PET-OMAD-S (machine-learned potential) predicts that ordered In0.5Ga0.5Se [Pmn21, No. 31] has an elastic Debye temperature θD of 201.6 K.

LDA gives an isolated sheet of vanadium(IV) sulfide (remark: doubtful: it includes the strain energy of another functional's geometry) a ΔHf of -1.01 eV atom⁻¹.

HSE06@PBE predicts that an isolated sheet of tungsten(IV) selenide (two layers, parallel, Se over Se) (remark: doubtful: the step to a band edge, which was taken from another method's bands, may not hold here) has an E_vac − E_CBM of 3.28 eV.

MACE-MPA-0+D3(BJ) (machine-learned potential) predicts that an isolated sheet of WSSe (two layers, turned 180°, S over W) has an interlayer binding energy Eb of the two sheets of 0.516 J/m^2.

r2SCAN gives TiPbN2 [Ima2, No. 46] (remark: doubtful: the k-points may have missed a band edge, or a crossing of bands) a CBM effective mass of 0.48 m_0.

LDA predicts that TiMoSe2S2 [P3m1] (4 + 4 superlattice) has a D(E) averaged from about 0.4 eV below to about 0.4 eV above EF of 0.349 states/eV per atom.

HSE03 predicts that an isolated sheet of cadmium dichloride (two layers, turned 180°, Cl over Cl) has an IP of 8.77 eV.

r2SCAN gives Rb2Li2SeS [Pmm2] (3 + 3 superlattice) a CBM effective mass of 0.32 m_0.

MACE-MPA-0 (machine-learned potential) predicts that BaTaO3 [Pm-3m] has a V/N of 14.1 Å³/atom.

LDA gives a sheet of GeBiSbTe4 (two layers, turned 180°, Te over Te) a theoretical band-gap energy of 0.00 eV.

HSE06@PBE gives cubic perovskite CsHgF3 [Pm-3m] a theoretical band-gap energy of 2.58 eV.

MACE-MPA-0 (machine-learned potential) predicts that chromium disulfide [I-42d, No. 122] has a ΔHf of -0.37 eV atom⁻¹.

MACE-MPA-0 (machine-learned potential) gives GaBiSb2Se6 [P1] (1 + 1 superlattice) a G_Hill of 5.69 GPa, a VRH Young's modulus of 14.87 GPa, an ω_max(Γ) of the simulation cell of 224.8 1/cm, a Poisson's ratio νH in the Hill approximation of 0.306, a polycrystalline P-wave velocity of 2.018 km/s and a vt (polycrystal) of 1.067 km/s.

PBE gives ScAu3 [P63/mmc] a theoretical band-gap energy of 0.00 eV.

PBEsol gives wurtzite aluminium arsenide [P63mc, No. 186] (remark: doubtful) a V/N of 22.9 Å³/atom. Measurements on AlAs (F-43m) find a volume of 22.67 Å³/atom (diffraction).

optB88-vdW predicts that MoHfN2 [P-3m1, No. 164] (remark: doubtful: it includes the strain energy of another functional's geometry) has a ΔHf of -1.24 eV atom⁻¹.

rVV10 gives an isolated sheet of GeBi2SeTe3 (two layers, turned 180°, Se over a deeper Te) a unit-cell parameter a of 4.327 Å, an average distance from each atom to its closest neighbor of 3.018 Å, a thickness excluding van der Waals radii of 25.60 Å and a centre-to-centre interlayer spacing of 14.24 Å.

PET-OMat-S (machine-learned potential) gives ordered NiGe0.5Si0.5 [Pmc21, No. 26] a V/N of 12.9 Å³/atom.

PBEsol gives Ni2Co2RuFe [Pm, No. 6] (1 + 1 superlattice) a D(E) averaged from about 0.4 eV below to about 0.4 eV above EF of 1.382 states/eV per atom, a spin polarization around the Fermi energy of -27.18 % and a maximum site-projected spin moment of 2.299 μB.

AM05 gives PdPt3Ge4 [Pm, No. 6] (remark: doubtful: it includes the strain energy of another functional's geometry) a ΔHf of -0.46 eV atom⁻¹.

PBE0@PBE predicts that rock-salt MgSe [Fm-3m] has a theoretical band-gap energy of 3.37 eV. In experiments on MgSe (zinc blende, F-43m), the band gap is 4.05 eV (300 K).

r2SCAN predicts that a sheet of FeI2 (two layers, parallel, I over a deeper I) has a workfunction of 4.99 eV.

LDA predicts that cubic MoZnSr2O6 has a theoretical band-gap energy of 1.96 eV. Experiment gives MoZnSr2O6 (I4/m) a band gap of 2.7 eV (powder, diffuse reflectance).

rigid-ion Morse (force field) predicts that TiGeO4 [I-4m2] (1 + 1 superlattice) has a V/N of 10.8 Å³/atom.